Simulation summary

otherwise H-covered Si(110), reaction GeH4(g) → GeH3* + H* (dissociative adsorption; GeH3 goes to the Si atom and H to the Ge atom) at two bonded surface atoms (bare Si and bare Ge), 1.25 nm² cell by transition-state theory on r²SCAN+rVV10 (remark: this method missed its lab check on barriers; a lower path may exist; one fragment hasn't reached its own site) => log10 k (s⁻¹) for barrier crossing from the adsorbed state, 800 °C 9.9, log10 k (s⁻¹) for barrier crossing from the adsorbed state, 1000 °C 10.3
regular Ga–O bond near the interface between amorphous InGaZnO4 and amorphous Al2O3 on top of it, 1.1 Å into the amorphous InGaZnO4 from interface 2, total charge 0, reaction: Ga-O + H2 → Ga-H + H-O by HSE06 + transition-state theory with a kT/h prefactor (remark: one path at one site in one model; may include a change elsewhere in the stack; not checked against measurements) => log10(kf/s⁻¹) with zero-point energy correction at 125 °C 6.4, log10(kf/s⁻¹) with zero-point energy correction at 400 °C 9.3
monoclinic (P21/c) Hf0.5Zr0.5O2 with Sc on 18.8% of the cation sites and compensating vacancies on 4.69% of the O sites, stress-free, one quasi-random Hf13Zr13Sc6O61 cell by r²SCAN+rVV10 (remark: not checked against measurements; the polar phase is strongly distorted; a more distorted form of the stress-free polar phase is lower) => E − E_Pca2_1 -35.7 meV per formula unit
amorphous Al2O3 surface with an OH density of 7.2 nm⁻², reaction [C6H5S]* + MoO2Cl2 → Cl* + [C6H5S]MoO2Cl at a full inhibitor layer of benzenethiol (bound by PhSH + OH* → C6H5S* + H2O; 2.7 per nm²), 1.11 nm² periodic slab, gas held at 10 Pa by transition-state theory on r²SCAN+rVV10 (remark: not checked against measurements; from a constrained structure, not a true saddle; one patch of a glass that a learned potential made; the slab has a lower form; with estimated vibrations) => Arrhenius activation energy Ea with the adsorbed state as initial state, T = 400 °C 0.31 eV, log10 of the prefactor of the reaction from the adsorbed state in s⁻¹ at 400 °C 13.2, log10 of the first-order rate constant for reaction of the adsorbed species, in s⁻¹, at 400 °C 10.9, log kb (base 10, backward reaction, s⁻¹) at 400 °C 8.6, log10 of the reaction probability per impingement at T = 400 °C 0.0
wurtzite AlN, C interstitial defect, charge +1, spin 1/2, about Cs symmetry, nucleus: Al with 4 N at 1.86 to 1.90 Å, 4.46 Å from the atom with the most spin, mean of 2 alike by PBEsol on HSE06 geometries (remark: the sign means little, as η is near 1) => ²⁷Al nuclear quadrupole coupling constant (NQCC) -2.45 MHz
Mo⁺ + S⁻ ion-pair channel in gas-phase electron–MoS collisions by CCSD(T)//ωB97X-D3(BJ) (remark: not checked against measurements) => minimum energy thermochemically required for the reaction at 0 K 8.79 eV
amorphous Si3N4 film surface with NH2 and NH site densities of 4.3 and 4.3 nm⁻², respectively, reaction N-H* + Ru(EtCp)(dmpd) → N-Ru(EtCp)* + Hdmpd (Ru(EtCp)(dmpd) = (2,4-dimethylpentadienyl)(ethylcyclopentadienyl)ruthenium) at a full inhibitor layer of acetylacetone (enol) (bound by Hacac + NH2* → C5H7O2* + NH3; 3.4 per nm²), less one molecule per cell,, 1.16 nm² of surface per supercell by r²SCAN+rVV10 (remark: not checked against measurements; a higher saddle may lie on the way; crowded by its periodic images; from a constrained structure, not a true saddle; its edge-sharing tetrahedra may be unusually reactive; one patch of a glass that a learned potential made; the constraint may raise the top; the slab has a lower form) => activation barrier from the adsorbed state 2.96 eV
gas-phase dissociative electron attachment e⁻ + AcOMe → CH3C(O)OCH2 + H⁻, parent molecule: methyl acetate by CCSD(T)//ωB97X-D3(BJ) (remark: not checked against measurements; a structure keeps a stray imaginary mode) => minimum energy thermochemically required for the reaction at 0 K 3.49 eV
alpha-cristobalite SiO2 (101) surface carrying 4.9 × 10¹⁴ NH2/cm², band of the rock of CH3 bonded to N (mixed with the rock of CH3 bonded to C; the lower in wavenumber of 2 such; 5 modes per cell) at the reacting site after the step N-H* + Hf(NEtMe)4 → N-Hf(NEtMe)3* + HNEtMe, computational cell 1.6 nm² in area by r²SCAN+rVV10 (remark: one of several forms of this termination; the product may have lower forms) => band composition (share of the assigned motion) 55 %
diamond cubic Si, defect pair of a substitutional B impurity and a Cr interstitial defect, charge 0, spin 5/2, about C3v symmetry, nucleus: Si with 1 B at 2.16 Å, 3 Si at 2.37 to 2.46 Å and 1 Cr at 2.59 Å, 2.59 Å from the atom with the most spin, mean of 3 alike by r²SCAN on HSE06 geometries (remark: the isotropic part lacks core polarization) => isotropic HFCC of ²⁹Si 4.47 MHz, b(²⁹Si) (A∥ = a + 2b) -1.76 MHz
an isolated pair of neutral Rb and In atoms, lowest electronic state found, relative to the separate atoms by scalar-relativistic CCSD(T) (remark: not checked against measurements) => pair potential V(r) at r = 0.9 Å 344.3 eV, pair potential V(r) at r = 1 Å 218.6 eV, pair potential V(r) at r = 1.1 Å 143.7 eV, pair potential V(r) at r = 1.2 Å 97.27 eV, pair potential V(r) at r = 1.3 Å 67.13 eV, pair potential V(r) at r = 1.4 Å 46.92 eV
*CH3C(N)NC(CH2)O + *O → *CH3C(N)NC(CH)O + *OH on Cu(111) by harmonic transition-state theory on rev-vdW-DF2 (remark: this method missed its lab check on barriers) => 200 °C forward rate constant per site at unit coverages, log10(k/s⁻¹) 2.1, 300 °C forward rate constant per site at unit coverages, log10(k/s⁻¹) 4.1, 400 °C forward rate constant per site at unit coverages, log10(k/s⁻¹) 5.4, log10 of the reverse rate coefficient in s⁻¹ per surface site at 300 °C, for unit coverages of the reacting species 5.2
electron-impact ion-pair formation from gas-phase SiBrI2 giving SiBrI⁺ and I⁻ by B2GP-PLYP-D3(BJ)//ωB97X-D3(BJ) (remark: not checked against measurements) => minimum energy thermochemically required for the reaction at 0 K 7.50 eV
amorphous In-Ga-O with In:Ga = 2:1, In atom (neighbours O at 2.07, 2.10, 2.12, 2.26 and 2.36 Å; H at 1.87 Å; nearest metal Ga at 3.04 Å; 1.87 Å from the defect) at interstitial H (charge -1; as H on metal; nearest metals In at 1.9 Å, In at 2.0 Å, In at 2.4 Å, Ga at 2.7 Å and Ga at 3.2 Å) by r2SCAN (remark: such values missed their lab check, which had only other elements; a learned potential made the glass; usually not the lowest form at this charge) => ¹¹⁵In quadrupolar coupling constant C_Q 119 MHz, η (EFG) 0.62
the gas-phase dissociative electron attachment e⁻ + SiF(NHMe) → SiF⁻ + NHMe by CCSD(T)//ωB97X-D3(BJ) (remark: not checked against measurements) => minimum energy thermochemically required for the reaction at 0 K 3.59 eV
Co2B in I4/mcm by rev-vdW-DF2 (remark: only collinear orders in a small cell were searched) => total magnetic moment per formula unit 1.92 μB, maximum on-site magnetic moment 0.98 μB [experiment: ordered moment 0.8 μB (tetragonal CuAl2-type, for Co)]